Computed values

tetragonal MnRbTe2 [I-4m2], +3% (100) biaxial strain by PBEsol → net magnetization 1.00 μB/atom
cubic AlCl6Cs2Na [Fm-3m] by PET-OMat-S+D3(BJ) (machine-learned potential) → bulk modulus B 24 GPa
tetragonal ordered Ge0.25Si0.75 [P-4m2], +3.6% (100) biaxial strain by PET-OMAD-S (machine-learned potential) → strain energy 27.98 meV per atom, mean in-plane stress σ∥ (positive = tensile) 5.833 GPa
trigonal AlC2V [P3m1], -1% (0001) biaxial strain by PBE → ε⊥ (normal to the (0001) plane) 0.920 %
WMoN2 [Pmm2], +0.75% uniaxial strain along [010] by PBEsol → mean atomic volume 10.0 Å^3/atom
monoclinic AlCu2GaO4 [C2/m], -0.5% (001) biaxial strain by PBE (remark: doubtful) → ε⊥ (normal to the (001) plane) 0.380 %
orthorhombic O2PbSn [Pma2], +2% (001) biaxial strain, out-of-plane dimension fixed by LDA → hole effective mass (harmonic mean over directions) 1.221 m_0, strain energy 5.501 meV per atom, mean in-plane stress σ∥ (positive = tensile) 2.344 GPa
monoclinic Ag3In4Sn [Pm], uniaxial [001] strain of +1% by PBEsol → cell parameter a 5.426 Å, cell length b 4.504 Å, unit cell dimension c 7.311 Å, crystal density 8.389 g/cm³, average nearest-neighbour interatomic distance 2.856 Å, minimum first-shell coordination distance d_min of In 2.782 Å
rhombohedral GeMgO3 [R-3], keeping the MgSiO3 lattice by HSE03 → computed min. direct gap 7.125 eV [measured: unstrained GeMgO3 (Pbca): optical gap 5.68 eV (polycrystal, 295 K, diffuse reflectance)]
S3Sb2, ultrathin sheet, uniaxial strain εyy = -2%, y in-plane and ⊥ shortest lattice vector by HSE06 → E_vac − E_CBM 3.99 eV
α-CsSnI3 [Pm-3m], +1.6% uniaxial strain along [001] by r2SCAN → crystal density 4.263 g/cm³, average nearest-neighbour interatomic distance 3.385 Å, minimum first-shell coordination distance d_min of I 3.116 Å, first-shell I bond distance (max.) 3.171 Å, average Poisson strain -0.175 %
monoclinic Co2NiPtSi4 [Pm], uniaxial [010] strain of +2.4% by PBEsol → mean atomic volume 12.5 Å^3/atom
rhombohedral AlNi [R-3m], initial structure: C2/m by AM05 → electronic density of states near the Fermi level (within about 0.2 eV) 0.410 states/eV per atom, Fermi-surface average of vF 6.105 10⁵ m/s, arithmetic mean of the Voigt and Reuss shear moduli 70.66 GPa, VRH Young's modulus 184.7 GPa, second-order elastic constant C11 252.9 GPa, second-order elastic constant C12 108.2 GPa [measured: AlNi (B2, Pm-3m): shear modulus 71.5 GPa (298 K), Young's modulus 206 GPa]
orthorhombic MgGeN2 [Pna21] by SevenNet-l3i5 (machine-learned potential) → E_f -0.62 eV per atom
orthorhombic Co4Ir2TaW [Amm2] by LDA → computed band-gap energy 0.00 eV
hexagonal CoTi [P-6m2] by PET-OMat-S (machine-learned potential) → mean atomic volume 13.4 Å^3/atom
Rb5PCl2 [P4/mmm] by PBE+D3(BJ) → electron effective mass 0.25 m_0
rhombohedral ordered Sn0.4Ge0.2Si0.4 [R3m] by r2SCAN (remark: doubtful) → electronic density of states near the Fermi level (within about 0.2 eV) 0.020 states/eV per atom
NaCoCrF6 [P42nm] by PBE+U → net magnetization 0.67 μB/atom
rhombohedral BiLi2NbS6 [R-3] by MACE-MPA-0 (machine-learned potential) (remark: doubtful: it relaxed to a cell whose proportions differ from the given one's by over 8%) → bulk modulus B 37 GPa
NaBiZr2O6 [Amm2] by MACE-MPA-0 (machine-learned potential) → lowest optical phonon frequency at Γ (imaginary shown as negative) -59.42 1/cm
CuAl5 [Pmmn], at 3 GPa by LDA → electronic density of states near the Fermi level (within about 0.4 eV) 0.390 states/eV per atom
Pb2ZrHfO6 [P4/mmm], on the lattice of Pb2ZrTiO6 by HSE06 → computed band-gap energy 3.40 eV
gamma-BrCu [F-43m] by r2SCAN → computed min. direct gap 0.894 eV [measured: band gap 2.91 eV (γ, 298 K, direct)]
monoclinic S5Se3Sn2Ti2 [Pm], uniaxial [100] strain of -2.4% by r2SCAN+D3(BJ) (remark: doubtful: the average over energy may be far from the value at the Fermi level itself, and can even change the other way) → electronic density of states near the Fermi level (within about 0.4 eV) 0.200 states/eV per atom
BaRhAgAs2 [I-4m2], +3% biaxial strain in the (001) plane by PBE → cell parameter a 4.562 Å, crystal density 7.183 g/cm³, average nearest-neighbour interatomic distance 2.801 Å, minimum first-shell coordination distance d_min of As 2.613 Å, first-shell As bond distance (max.) 2.613 Å, ε⊥ (normal to the (001) plane) -5.421 %
K2Na2OBr2 [I4/mmm] by MACE-MPA-0 (machine-learned potential) (remark: doubtful: it includes the strain energy of another functional's geometry) → E_f -1.50 eV per atom
ordered PbS0.5Se0.5, ultrathin sheet by PBEsol → average nearest-neighbour interatomic distance 2.722 Å, thickness between the outermost atoms 2.773 Å, cell parameter a 4.249 Å, cell length b 4.256 Å, mean distance between the Pb site and its first-shell neighbors 2.918 Å
HfTaCSi [P4/mmm] by PBE → electronic density of states near the Fermi level (within about 0.2 eV) 0.392 states/eV per atom, Fermi-surface average of vF 5.749 10⁵ m/s
trigonal PtS2 [P-3m1], -0.8% (0001) biaxial strain by PBE+D3(BJ) (remark: doubtful: the gap is so narrow that the bands may be crossed or inverted) → computed band-gap energy 0.06 eV [measured: unstrained PtS2 (P-3m1): band gap 0.95 eV (layer-type structure)]
tetragonal CsP2Re2 [I4/mmm] by LDA (remark: without LO-TO splitting) → top zone-centre optical mode 406 1/cm
η2-AlCu [C2/m] by MACE-MPA-0 (machine-learned potential) → E_f -0.21 eV per atom [measured: formation enthalpy -9.8 kcal/mol (298 K)]